We ran SevenNet-l3i5 (machine-learned potential) on CdSrCrBiSe6 in F-43m, cubic and found that its frequency of the lowest Γ-point optical mode (negative values denote imaginary frequencies) is -91.93 cm-1.

When Sr2TiMnO6 in P4/mmm, tetragonal (uniaxial ε_[100] = +2%, ε⊥ = 0) is calculated with DFT-LDA (remark: not the ground state), the avg. NN distance rNN is 2.045 angstrom, the distance from titanium to the closest atom in its first coordination shell is 1.908 angstrom and the distance from titanium to the furthest atom in its first coordination sphere is 1.946 angstrom.

When FeSb2 in Pa-3 is calculated with r2SCAN meta-GGA, the density of states within about 0.4 eV of the Fermi energy is 0.720 states/eV per atom, the spin polarization near the Fermi level is -55.07 % and the max. atomic spin moment ms is 2.042 Bohr magnetons.

When Sn3Se2O4 in C2, monoclinic is calculated with DFT-LDA, the calculated bandgap is 0.57 eV.

When TiWO5 in Amm2, orthorhombic is calculated with DFT-LDA, the V/N is 12.6 Å³/atom.

When Y4P2Te3 in P-6m2, hexagonal is calculated with MACE-MPA-0 (machine-learned potential), the frequency of the lowest Γ-point optical mode (negative values denote imaginary frequencies) is -67.25 cm-1.

We ran DFT (PBEsol) on Mn2Fe2PdNi11 in Amm2, orthorhombic and found that its distance from iron to the furthest atom in its first coordination sphere is 2.551 angstrom.

We ran r2SCAN meta-GGA on Sb (elemental antimony) in P63/mmc, hexagonal and found that its density of states within about 0.2 eV of the Fermi energy is 0.647 states/eV per atom, its average vF is 11.40 10⁵ m/s and its energy relative to the Pm-3m phase is 345.9 meV/atom.

When VBO3 (vanadium(III) borate) in R-3c, rhombohedral (lattice parameters set to AlBO3 values) is calculated with DFT (PBEsol), the net spin moment is 0.40 μ_B/atom. In experiments on unstrained VBO3 (R-3c), the net moment is 0.362 μB/atom (from static magnetisation).

When MgLa2MoO6 in R-3 is calculated with r2SCAN meta-GGA, the net spin moment is 0.20 μ_B/atom.

When MgCdH3F in Amm2, orthorhombic (lattice parameters set to MgHgH3F values) is calculated with HSE06+D3(BJ), the calculated bandgap is 2.87 eV.

When zinc-blende GaSb in F-43m is calculated with r2SCAN meta-GGA, the G_VRH is 31.86 GPa, the VRH-averaged elastic modulus E is 79.46 GPa, the stiffness matrix element C11 is 83.64 GPa, the stiffness matrix element C12 is 36.72 GPa and the stiffness matrix element C44 is 39.11 GPa. In the lab, it shows a shear modulus of 34.2 GPa (isotropic average of measured elastic constants), a Young's modulus of 76 GPa (cubic, 298 K), a C11 of 88 GPa, a C12 of 40.2 GPa (zincblende, 300 K) and a C44 of 43.2 GPa (zinc blende, 300 K).

We ran HSE06@PBE on a 2D sheet of GeBrI (remark: doubtful) and found that its electron affinity χ is 3.65 eV.

We ran vdW-DF-cx on ordered W0.5Mo0.5O3 in P4/mmm, tetragonal (pressurized to 8 GPa) and found that its density of states within about 0.2 eV of the Fermi energy is 0.099 states/eV per atom.

We ran DFT-LDA on Lu4IrAuAg2 in R-3m, rhombohedral and found that its density of states within about 0.2 eV of the Fermi energy is 0.568 states/eV per atom.

When TiNbGe2 in Cmmm, orthorhombic ((001) plane strained biaxially by -1%) is calculated with r2SCAN meta-GGA, the lattice parameter along the a axis is 3.611 angstrom, the unit cell dimension b is 4.697 angstrom, the length of lattice vector c is 7.655 angstrom, the mass per unit volume is 7.316 g cm⁻³, the avg. NN distance rNN is 2.612 angstrom and the distance from germanium to the closest atom in its first coordination shell is 2.594 angstrom.